First-principles data

Q: What does PBEsol give for a (001)-oriented surface of AuCuSn<sub>2</sub> in Pnnm, #58 (d<sub>slab</sub> = 6.5 Å)?
A: The density of states within about 0.2 eV of the Fermi level is 0.706 states/eV per atom.

Task: estimate the PBE+D3(BJ) result for As<sub>Se</sub> (site 2 of 4) in WSSe in P3m1, #156 (1 in every 12 substituted).
Answer: calculated widest gap near the Fermi level 0.230 eV and calculated gap between filled and empty levels 0.000 eV
In experiments on WSSe (P3m1), the optical gap is 1.84 eV (film, 1 layer, photoluminescence band centre).

Task: estimate the PBE+D3(BJ) result for a two-dimensional crystal of 3R-NbS<sub>2</sub> in R3m, #160 (4-layer slab).
Answer: cleavage energy 0.6 J/m2

Task: estimate the LDA result for rock-salt LuSe in Fm-3m, #225.
Answer: calculated band gap 0.0 eV

Q: What does PBEsol give for the (10-10) surface of CoFe in R-3m (3.6 Å film)?
A: The surface energy is 2.8 J/m2.

Q: What does PET-OMAD-S+D3(BJ) (machine-learned potential) give for V<sub>Pt</sub><sup>0</sup> in ZrPtSi in Pnma, #62 (24-atom simulation cell, with respect to the elemental phases)?
A: The formation energy is 3.5 eV.

Q: What does PBE give for a (11-20)-oriented surface of PbCdSSe in R3m, #160 (d<sub>slab</sub> = 6.3 Å)?
A: The surface energy is 0.3 J/m2.

Q: What does PBE give for KMg<sub>3</sub>ZnAsO<sub>3</sub> in Amm2, #38?
A: The electron effective mass is 0.13 m_e.

Task: estimate the r2SCAN result for Cr substituting for Ge (4-fold site) in Sn3Ge3N8 in R-3m (1 in 6).
Answer: calculated gap between filled and empty levels 0.366 eV

Q: What does optB88-vdW give for zinc-blende AlAs?
A: The volume is 24 Å³/atom.
In the lab, it shows a volume of 22.67 Å³/atom (diffraction).

Q: What does PBEsol give for a (110)-oriented surface of rutile (TiO<sub>2</sub>) (d<sub>slab</sub> = 13.0 Å)?
A: The electron affinity is 5.3 eV.
As measured, TiO2 (rutile, P42/mnm) has an electron affinity of 3.9 eV (approximate).

Q: What does PBE+D3(BJ) give for WMo<sub>3</sub>Se<sub>3</sub>S<sub>3</sub>Te<sub>2</sub> in Pm, #6?
A: The calculated band gap is 0.6 eV.

Q: What does HSE06@PBE give for Mg<sub>6</sub>ZnCdO<sub>8</sub> in Cm, #8?
A: The calculated band gap is 3.8 eV.

Q: What does WC give for Ta<sub>W</sub> (site 1 of 2) in SrCaW<sub>2</sub>O<sub>8</sub> in I-4, #82 (1 in every 4 substituted)?
A: The net spin moment of the cell is 1 μB and the largest spin moment on one atom is 0.157 μB.

Q: What does PBE give for N<sub>i</sub><sup>0</sup> in ZnSiN<sub>2</sub> in R3m, #160 (28-atom simulation cell, with respect to the elemental phases)?
A: The formation energy is 2.6 eV.

Task: estimate the LDA result for a two-dimensional crystal of SnGeSb<sub>4</sub>Te<sub>8</sub> in Cm, #8 (thickness 1 layer) (remark: doubtful).
Answer: ionization potential 5.2 eV